DFT results

compound  symmetry  case  experiment  functional  remark  result
InB<sub>3</sub>P<sub>4</sub>  Cm  -  -  DFT (PBEsol)  -  formation energy -0.07 eV/atom
In<sub>5</sub>N<sub>4</sub>P  R3m  P = 10 GPa  -  DFT (r2SCAN)  -  volume 16.1 Å³/atom
Sm<sub>2</sub>ZnGa  P4/mmm  -  -  DFT (PBEsol)  -  magnetic moment 2.98 μB/atom
stannite BeCu2SnSe4  I-42m  -  -  DFT (r2SCAN)  -  lowest optical phonon at the zone centre (negative if imaginary) 66.68 cm⁻¹; lattice thermal conductivity along the c axis at 300 K 6.053 W/(m K)
HfZr4Ag  P4/mmm  -  -  hybrid DFT (HSE06)  without LO-TO splitting  highest zone-center phonon 189 cm-1
Cs<sub>3</sub>AuI<sub>2</sub>  I4/mmm  -  -  r2SCAN-L  -  calculated band gap 3.06 eV
Zr<sub>2</sub>RuHg  P4/mmm  -  -  hybrid DFT (HSE06)  -  density of states within about 0.2 eV of the Fermi level 0.460 states/eV per atom; mean Fermi velocity 3.599 10⁵ m/s; shear modulus (Hill average) 51.57 GPa; Young's modulus (Hill average) 138.4 GPa; elastic constant C11 248.5 GPa; elastic constant C12 85.84 GPa
CoAuSn4  P4/mmm  -  -  DFT (PBEsol)  -  resistivity at 300 K 17.3 μΩ cm
Ba2AuO2F  R-3m  -  -  PBEsol+D3  -  formation energy -2.45 eV/atom
ZnRhCuSi  F-43m  -  -  PET-MAD-S 1.6 (machine-learned potential)  without LO-TO splitting  highest zone-center phonon 256 cm-1
InGaAl4P2As4  Cm  +2% biaxial strain in the (100) plane  -  mTASK  -  calculated smallest direct gap 2.814 eV
ordered Cd<sub>0.375</sub>Zn<sub>0.625</sub>S<sub>0.75</sub>Se<sub>0.25</sub>  P3m1  -  -  MACE-MPA-0 (machine-learned potential)  without LO-TO splitting  highest zone-center phonon 308 cm-1
Mg3SSe2  Immm  -  -  TASK  -  calculated smallest direct gap 4.203 eV
TeCl<sub>3</sub>  Cm  P = 2 GPa  -  MACE-MPA-0+D3(BJ) (machine-learned potential)  -  volume 27.6 Å³/atom
MnFeInGa  Pmmm  -  -  DFT (r2SCAN)  -  magnetic moment 1.49 μB/atom
PNO<sub>2</sub>F<sub>6</sub>  C2/m  -  -  HISS  -  calculated band gap 6.90 eV
Mg2Zn3S4Se  I-4m2  -  -  DFT (PBEsol)  -  static dielectric constant 8.3
PbCd<sub>2</sub>S<sub>3</sub>  Imm2  -  -  hybrid DFT (HSE06)  -  calculated smallest direct gap 2.680 eV
ordered In<sub>0.5</sub>Al<sub>0.5</sub>MoO<sub>4</sub>  P-3m1  (0001) plane strained biaxially by +1%, remaining dimensions unchanged  -  DFT (PBEsol)  -  lowest optical phonon at the zone centre (negative if imaginary) 19.69 cm⁻¹; mean electronic relative permittivity 3.634; long-wavelength refractive index (mean over directions) 1.906; birefringence (extraordinary less ordinary index) -0.097
Cs<sub>2</sub>KRuH<sub>6</sub>  Fm-3m  -  -  hybrid DFT (HSE06)  doubtful: the run may have ended in a false, metastable or unconverged electronic or spin state; without LO-TO splitting  highest zone-center phonon 2073 cm-1
ScNbO4  Cmc21  -  ScNbO4 (monoclinic wolframite-type, P2/c): band gap 4.8 eV (powder, UV-vis diffuse reflectance)  hybrid DFT (HSE06)  -  calculated band gap 4.57 eV
V2BC  Amm2  -  -  DFT (PBEsol)  without LO-TO splitting  highest zone-center phonon 679 cm-1
InSeF  C2/m  -  -  SevenNet-l3i5+D3(BJ) (machine-learned potential)  without LO-TO splitting  highest zone-center phonon 337 cm-1
Pb<sub>4</sub>CdSTe<sub>4</sub>  R-3m  P = 2 GPa  -  hybrid DFT (HSE06)  -  calculated band gap 0.77 eV
Ca<sub>2</sub>La<sub>4</sub>Sn<sub>2</sub>CN  I4/mmm  -  -  PET-MAD-S 1.6 (machine-learned potential)  doubtful: the cell and its end members may not have kept one structure  energy of mixing from CaLa2SnN and CaLa2SnC in the P4/mmm structure -5.167 meV/atom
Ga4TeSe2S  Cm  -  -  SevenNet-0+D3(BJ) (machine-learned potential)  -  shear modulus (Hill average) 13.44 GPa; Young's modulus (Hill average) 34.28 GPa; highest zone-centre vibration of the computed cell 286.7 cm⁻¹; Poisson's ratio (Hill average) 0.275
Cd<sub>3</sub>PFI<sub>2</sub>  Pm  -  -  DFT (r2SCAN)  doubtful  long-wavelength refractive index (mean over directions) 2.246
Ba<sub>2</sub>CaSb<sub>2</sub>  P-3m1  -  -  PET-MAD-S 1.6 (machine-learned potential)  -  volume 41.2 Å³/atom
titanium orthosilicate  Pnc2  -  -  r2SCAN-L  -  electron effective mass 2.50 m_e
BeZnSn2As4  I-42m  -  -  hybrid DFT (HSE06)  -  calculated smallest direct gap 0.931 eV; hole mass (harmonic mean over directions) 0.136 m_e
Ca5Se4Te  Immm  -  -  DFT (PBEsol)  -  static dielectric constant 12.6
ordered Mg<sub>0.8</sub>Zn<sub>0.2</sub>Se  R3m  in the Mg<sub>4</sub>ZnS<sub>5</sub> lattice  -  SevenNet-l3i5 (machine-learned potential)  -  lowest optical phonon at the zone centre (negative if imaginary) 18.12 cm⁻¹